DFT-r2SCAN gives a (111) film of Pt3Zn (about 9 Å thick, with Li for the outermost Zn) a WF of 4.87 eV.
TPSS gives YCo3NiB (P6/mmm) (remark: doubtful) a degree of spin polarisation around E_F of -42.01 % and a maximum atom-resolved spin moment of 0.638 Bohr magnetons.
DFT-PBE gives the (010) surface of Au2S3 (Fdd2) (10.8 Å film) a valence band maximum below the vacuum level of 5.19 eV.
DFT-r2SCAN predicts that rhombohedral ZnCd5S2Se4 (R3, rhombohedral) has an effective mass of electrons of 0.12 m_0.
DFT-PBE gives orthorhombic AgCuAu2Sn2 (Immm, orthorhombic) a density of electronic states g(E) within roughly 0.2 eV on either side of the Fermi level of 0.353 states/eV per atom.
DFT-PBE gives the (11-20) facet of wurtzite aluminium nitride (6.3 Å slab) a valence band maximum below the vacuum level of 5.82 eV. When AlN (P63mc) is measured, the ionisation energy is 9.5 eV (air-exposed epitaxial film, unchanged after sputter and anneal, synchrotron ARUPS).
DFT-PBE gives orthorhombic SrCu2O3 (Pmmn, orthorhombic) an a-axis length of 3.985 Å, a lattice parameter b of 11.54 Å, a length of lattice vector c of 3.577 Å, a D_calc of 5.302 g/cm3, an average nearest-neighbor distance of 2.028 Å and a shortest nearest-neighbor distance of 1.902 Å.
DFT-PBE predicts that tetragonal LaFePtSi2 (I-4m2, tetragonal) has a mean atomic volume of 17.2 Å^3/atom.
DFT-PBEsol gives the (010) facet of orthorhombic TaW2Mo3 (Cmm2, orthorhombic) (6.7 Å slab) a WF of 4.91 eV.
DFT-PBE predicts that the (001) facet of cubic cobalt monogermanide (11.6 Å slab) has a WF of 4.50 eV.
DFT-PBE predicts that cubic ordered GaAs0.25P0.75 (P-43m, cubic) has a highest Γ-point phonon frequency of the simulation cell of 338.2 cm^-1 and a mixing energy relative to GaP and GaAs in the F-43m structure of 7.255 meV per atom.
DFT-PBEsol predicts that Si substituting for P (next to 2 Ga and 2 In) in InGa2P3 (I-4m2) (6.67% Si) has an a-axis length of 3.932 Å, a length of lattice vector c of 16.96 Å, an average nearest-neighbor distance at the 4-coordinate dopant site of 2.456 Å and a relative change in mean atomic volume of 0.450 %.
DFT-r2SCAN predicts that the (100) facet of tetragonal hafnium silicon selenide (P4/nmm, tetragonal) (3.6 Å slab) has a surface energy γ of 1.01 J/m².
vdW-DF-C09 predicts that the (10-10) facet of L11 NiCu (5.7 Å slab) has a WF of 4.86 eV.
DFT-PBE predicts that hexagonal GST-124 (remark: doubtful) has a density of electronic states g(E) within roughly 0.2 eV on either side of the Fermi level of 0.298 states/eV per atom.
DFT-PBEsol predicts that the (110) surface of ScAgCdAl (F-43m) (4.7 Å film) has a density of electronic states g(E) within roughly 0.2 eV on either side of the Fermi level of 0.737 states/eV per atom.
DFT-PBEsol gives CsRbSnI2Br4 (I-4m2) an effective mass of electrons of 0.27 m_0.
DFT-PBE gives monoclinic GeSi2N4 (Pm, monoclinic) an average distance between Ge and its 4 nearest neighbours of 1.826 Å.
PET-MAD-S 1.6 (machine-learned potential) gives YScIn2N4 (Pmm2) a mean atomic volume of 12.8 Å^3/atom.
DFT-PBEsol predicts that the (001) surface of Ti (Fm-3m) (8.1 Å film) has a WF of 4.13 eV. When Ti (P63/mmc) is measured, the work function is 4.09 eV (mean of literature values).
DFT-PBEsol gives the (11-20) facet of lonsdaleite elemental silicon (H-passivated thin film, t = 7.7 Å) an electron affinity of 3.30 eV.
DFT-PBE gives the (110) surface of rock-salt NaCl (Fm-3m) (21.8 Å film) (remark: doubtful: it includes the strain energy of another functional's geometry) a surface energy γ of 0.32 J/m². In the lab, NaCl (Fm-3m) shows a surface energy of 0.3 J/m² (single crystal).
DFT-PBE gives the neutral In vacancy (V_In) (site 3 of 4) in trigonal ordered InP0.75Sb0.25 (P3m1, trigonal) (32-atom supercell, referenced to the pure elements) (remark: doubtful) a ΔE_f of 3.27 eV.
DFT-PBE predicts that the (001) surface of galena (PbS) (Fm-3m) (8.8 Å film) has an electron affinity of 3.50 eV. Experiment gives PbS (Fm-3m) an electron affinity of 4.6 eV (300 K).
DFT-PBE gives an Y substitutional on La (Y_La) in CaCu5-type lanthanum pentanickel (P6/mmm, hexagonal) (dopant: Y, 16.7%) an a-axis length of 4.980 Å, a length of lattice vector c of 3.980 Å, an average nearest-neighbor distance at the 18-coordinate dopant site of 3.055 Å and a relative change in mean atomic volume of -0.842 %.
HSE06@PBE gives the (10-10) facet of hexagonal magnesium telluride (P6422, hexagonal) (14.2 Å slab) a calculated direct gap E_g,dir of 2.505 eV. Experimentally, bulk MgTe (F-43m) has a band gap of 3.67 eV (2 K).
PBE+D3(BJ) gives a 2D form of tetragonal ordered AlSb0.5As0.5 (P4mm, tetragonal) (2L) a density of electronic states g(E) within roughly 0.2 eV on either side of the Fermi level of 0.092 states/eV per atom.
RPBE+D3 gives a 2D form of hexagonal gallium monosulfide (P63mc, hexagonal) (3L) a calculated direct gap E_g,dir of 2.154 eV. Measurements on bulk GaS (P63/mmc) find a smallest direct gap of 2.83 eV (single crystal, 298 K, E0 reflection peak at zone centre, possibly excitonic, same for both polarizations).
PET-MAD-S 1.6 (machine-learned potential) predicts that MoGeSi (I4mm) (remark: without LO-TO splitting) has a highest-frequency Γ mode without LO–TO splitting of 343 cm^-1.
EAM (force field) gives the (100) surface of PtNi3 (C2/m) (8.5 Å film) a surface energy γ of 2.25 J/m².
DFT (LDA) predicts that MgSnSSe (R3m) has an E_f of -0.89 eV per atom.
SevenNet-l3i5 (machine-learned potential) gives trigonal BaSr2HfTi2O9 (P-3m1, trigonal) an isotropic shear modulus μ (Hill approximation) of 94.45 GPa, a Hill Young's modulus E_H of 237.2 GPa, an elastic stiffness coefficient c11 of 288.1 GPa, an elastic stiffness coefficient c12 of 101.3 GPa, an elastic stiffness coefficient c13 of 99.41 GPa and an elastic stiffness coefficient c33 of 280.3 GPa.